First-principles data

1. IrCu2Al [I4/mmm, #139]: r2SCAN+rVV10 theoretical bandgap energy 0.00 eV
2. Sc2SnGeO7 [Cm]: MACE-MPA-0 (machine-learned potential) atomic volume 13.8 Å3/atom
3. dry ice (CO2), at p = 6 GPa: LDA atomic volume 10.2 Å3/atom; vs experiment: CO2 (Pa-3) at ambient pressure: volume = 14.82 Å³/atom (150 K, diffraction)
4. V2CSi [Pmn21]: r²SCAN atomic volume 11.5 Å3/atom
5. SrN2 [C2/c, #15]: HSE06 theoretical bandgap energy 0.00 eV
6. Mo2RuIr5Al4 [I4/mmm, #139], uniaxially strained by +0.8% along [100]: PET-MAD-S 1.6 (machine-learned potential) lowest q = 0 optical phonon frequency ν_opt (minus sign if imaginary) -109.2 cm^-1
7. FeMn4 [I4/m], on the lattice of FeNi4: PBEsol near-Fermi-level density of states (DOS, window half-width ≈ 0.2 eV) 1.570 states/eV per atom, spin polarization near the Fermi level 0.03 %, largest local magnetic moment (spin contribution) 0.565 Bohr magnetons
8. hexagonal MoP: HSE06 near-Fermi-level density of states (DOS, window half-width ≈ 0.2 eV) 0.275 states/eV per atom, mean Fermi velocity ⟨vF⟩ 8.447 10⁵ m/s